First-principles data

| Compound | Symmetry | Case | expt. | Theory | Remark | Result |
|---|---|---|---|---|---|---|
| K₃SbTe₃ | P2₁3, cubic | (100) surface | - | band alignment in G0W0 (on r2SCAN's bands) | - | quasiparticle ionisation energy (IE) from G_0W_0 5.46 eV; E_vac − E_CBM (G0W0, most stable face) 2.40 eV |
| Al2Ge2O7 | C2/c | - | - | G0W0 from r2SCAN, before the exciton | - | calculated fundamental gap from G0W0 without electron–hole interaction 7.01 eV |
| MnGa | R3̄m, rhombohedral | - | MnGa (L1_0, P4/mmm): saturation magnetisation = 0.78 T | r2SCAN meta-GGA | - | maximum local magnetic moment 3.48 Bohr magnetons; saturation magnetization 0.00 T; absolute DOS spin polarization at E_F 0.00 %; energy change from FM to the most stable non-FM ordering -62 meV per magnetic atom |
| Zr₂NiAl₃ | R3̄m, rhombohedral | (202̄5) surface | - | r2SCAN meta-GGA | - | E_vac − E_F 3.90 eV |
| BaPd(SeO₃)₂ | C2/c, monoclinic | - | - | r2SCAN+rVV10 | - | crystallographic density D_x 4.92 g/cm³; energy relative to competing phases 14 meV/atom; cohesive energy of the solid 4.32 eV per atom |
| Ti₇RuS₂₄ | P1, triclinic | - | - | r2SCAN+rVV10 | - | net magnetization 0.06 Bohr magnetons per atom |
| LaBiO₂I₂ | P4mm, tetragonal | - | - | optB86b-vdW | - | cell volume per atom 25.4 Å³ per atom |
| distrontium cuprate | Immm, orthorhombic | (001) surface | - | r2SCAN+U+rVV10 | - | ionization energy 3.14 eV |
| ordered Mg₀.₂Cd₀.₈O | I4/m, tetragonal | - | - | r2SCAN meta-GGA | - | shear modulus 60 GPa; E 159 GPa |
| Pd₆B | C2/c, monoclinic | (133̄) surface | - | RPBE | - | E_vac − E_F 4.86 eV |
| Pb3O4 | P42/mbc | interstitial Na | - | the study of a defect (r2SCAN, against HSE06's band edges) | - | ΔH_f of the defect at E_F = E_VBM + E_g/2 in its most favorable growth limit 1.07 eV; energy to form the interstitial from its elemental reservoir at a mid-gap Fermi level -1.49 eV |
| Zn₃In₂Te₆ | R3, rhombohedral | - | - | r2SCAN+rVV10 | - | cell volume per atom 31.6 Å³ per atom |
| BiSc4Se3 | Pmmm | neutral Se vacancy, Se-rich | - | r2SCAN meta-GGA | - | formation energy 4.03 eV |
| ordered In₀.₁₂₅Al₀.₈₇₅N | Cm, monoclinic | - | - | r2SCAN+rVV10 | - | crystallographic density D_x 3.94 g/cm³; energy relative to competing phases 45 meV/atom; cohesive energy of the solid 5.64 eV per atom |
| ZnHfN₂ | P3m1, trigonal | - | - | r2SCAN meta-GGA | - | flatness of the Wulff construction 1.03 |
| wurtzite gallium(III) nitride | - | Cuᵢ center | - | a hydrogen-like model (on r2SCAN's band mass) | a hydrogen-like estimate | defect donor level below the conduction band edge 0.03 eV |
| strontium orthoplumbate | Pbam, orthorhombic | (001) surface | - | r2SCAN meta-GGA | - | E_surf 0.98 J m⁻² |
| Hf8SbTe7Se32 | C2/m | - | - | DFT-LDA | - | bulk modulus K 37 GPa |
| Sc4AlN3 | P63/mmc | - | - | r2SCAN meta-GGA | - | cell volume per atom 13.8 Å³ per atom |
| Ti₃PbB | Pm3̄m, cubic | - | - | r2SCAN meta-GGA | - | calculated electronic band gap 0.00 eV |
| Y₁₆TiRh₁₅ | Fm3̄m, cubic | - | - | r2SCAN meta-GGA | - | cell volume per atom 20.2 Å³ per atom |
| ordered Bi₂Se₁.₅S₁.₅ | Pmc2₁, orthorhombic | - | - | G0W0 with spin-orbit coupling | - | calculated electronic band gap 1.19 eV |
| ZrCoSn | P6̄2m, hexagonal | (112̄1) surface | - | RPBE | on the ZrCo side of (11−21), with the saddle 0.15 eV below the gas | dissociative adsorption barrier of gas-phase H₂O (RPBE) 0.00 eV |
| rhombohedral sodium niobium oxide | R3c, rhombohedral | - | NaNbO3 (orthorhombic, Pbcm): density = 4.55 g/cm³ | r2SCAN+rVV10 | - | crystallographic density D_x 4.60 g/cm³; energy relative to competing phases -51 meV/atom; cohesive energy of the solid 6.06 eV per atom |
| NaGdO₂ | R3̄m, rhombohedral | - | - | an estimate of Ce³⁺'s light (PBEsol ΔSCF and a learned potential's force constants, scaled to measurement) | - | predicted energy of the 5d–4f luminescence of Ce³⁺ 2.66 eV |
| CuTeSe | P2₁3, cubic | (100) surface | - | RPBE | - | RPBE E_ad(CO) -0.10 eV |
| KTaSBr₄ | C2, monoclinic | - | - | HSE06+D3 | - | calculated electronic band gap 2.82 eV |
| TiMnGe | P-62m | (20-21) surface | - | r2SCAN meta-GGA | - | E_surf 1.79 J m⁻² |
| Ag4CrIr3(SO4)8 | P-1 | - | - | r2SCANh | - | calculated electronic band gap 2.89 eV |
| ordered ZnTe₀.₂₅S₀.₇₅ | Pmn2₁, orthorhombic | - | - | r2SCAN+rVV10 | - | net magnetization 0.00 Bohr magnetons per atom |
| Y3Si5 | Fdd2 | - | - | r2SCAN meta-GGA | - | shear modulus 61 GPa; E 148 GPa |
| Ce₃Rh₄Si₄ | Immm, orthorhombic | - | - | r2SCAN meta-GGA | the magnetic order is undecided | maximum local magnetic moment 0.79 Bohr magnetons; saturation magnetization 0.14 T; absolute DOS spin polarization at E_F 51 %; energy change from FM to the most stable non-FM ordering 0.0 meV per magnetic atom |